## SnZnS2 (space group P63mc), O substituting for S (4-fold site), 6.25% O
HSE06 hybrid DFT results
calculated width of the largest electronic gap close to EF: 1.125 eV
calculated energy separation between the highest filled and lowest empty states: 1.125 eV

## ZnSiO3 (space group R3m, rhombohedral)
GW (G₀W₀@r2SCAN) results
calculated width of the largest electronic gap close to EF: 4.439 eV
calculated energy separation between the highest filled and lowest empty states: 4.439 eV

## BaMnF4 (space group Cmc21, orthorhombic), Cr dopant on a Mn site, 1 of 4 replaced
PBEsol+U results
remark: not the ground state
calculated width of the largest electronic gap close to EF: 2.654 eV
calculated energy separation between the highest filled and lowest empty states: 2.654 eV

## trigonal BiPO4, Si dopant on a P site, 1 of 6 replaced
r2SCAN+D3(BJ) results
calculated width of the largest electronic gap close to EF: 4.660 eV
calculated energy separation between the highest filled and lowest empty states: 0.000 eV
expt.: undoped BiPO4 (phase not stated): band gap 3.7 eV

## SrSnO3 (space group Imma, orthorhombic), Pd dopant on a Sn site, 1 of 6 replaced
B3LYP results
calculated width of the largest electronic gap close to EF: 3.369 eV
calculated energy separation between the highest filled and lowest empty states: 3.369 eV
expt.: undoped SrSnO3 (Pnma): band gap 4.1 eV

## Cs4AuCuAs2 (space group C2/m, monoclinic), neutral Cu vacancy, cell size N_atoms = 32
CAM-B3LYP results
remark: doubtful
calculated width of the largest electronic gap close to EF: 3.301 eV
calculated energy separation between the highest filled and lowest empty states: 3.301 eV

## Sr2HfPtO6 (space group C2/m, monoclinic)
HSE06 hybrid DFT results
calculated width of the largest electronic gap close to EF: 3.552 eV
calculated energy separation between the highest filled and lowest empty states: 3.552 eV

## KTaO3 (space group Pm-3m), S substituting for O, 1 in 24
DFT (PBEsol) results
calculated width of the largest electronic gap close to EF: 1.822 eV
calculated energy separation between the highest filled and lowest empty states: 1.822 eV
expt.: undoped KTaO3 (Pm-3m): band gap 3.6 eV (powder, diffuse reflectance absorption spectroscopy)

## Cd3InAlO6 (space group R3m, rhombohedral), neutral Cd vacancy (site 1 of 3), cell size N_atoms = 33
PBE0-1/3 results
calculated width of the largest electronic gap close to EF: 0.581 eV
calculated energy separation between the highest filled and lowest empty states: 0.243 eV
net spin magnetisation per cell: 2 μ_B
largest on-site spin moment: 0.724 μ_B

## Rb2LaBiSe4 (space group P2/m), neutral Bi-on-La antisite, 32-atom cell
r2SCAN meta-GGA results
calculated width of the largest electronic gap close to EF: 1.972 eV
calculated energy separation between the highest filled and lowest empty states: 1.972 eV

## SrCaCr2O8 (space group I-4m2, tetragonal), neutral Cr vacancy (site 2 of 2), cell size N_atoms = 36
HSE06 hybrid DFT results
calculated width of the largest electronic gap close to EF: 2.599 eV
calculated energy separation between the highest filled and lowest empty states: 2.599 eV
net spin magnetisation per cell: 6 μ_B
largest on-site spin moment: 1.416 μ_B

## CaTiF6 (space group R-3), V substituting for Ti, 1 in 4
mBEEF results
calculated width of the largest electronic gap close to EF: 3.449 eV
calculated energy separation between the highest filled and lowest empty states: 0.000 eV

## KAuTe2 (space group P4/mbm, tetragonal), Sb dopant on a Te site, 1 of 16 replaced
evGW0@r2SCAN results
calculated width of the largest electronic gap close to EF: 1.007 eV
calculated energy separation between the highest filled and lowest empty states: 1.007 eV

## MgSnAt4, neutral Sn vacancy in a sheet, cell size N_atoms = 36
r2SCAN+rVV10 results
calculated width of the largest electronic gap close to EF: 2.132 eV
calculated energy separation between the highest filled and lowest empty states: 0.000 eV

## Y3O4Br (space group Cmcm, orthorhombic), I dopant on a Br site, x_I = 16.7%
CAM-B3LYP results
calculated width of the largest electronic gap close to EF: 8.678 eV
calculated energy separation between the highest filled and lowest empty states: 8.678 eV

## InSb-I
HSE06 hybrid DFT results
calculated width of the largest electronic gap close to EF: 0.368 eV
calculated energy separation between the highest filled and lowest empty states: 0.368 eV
expt.: band gap 0.18 eV (sphalerite, at Γ)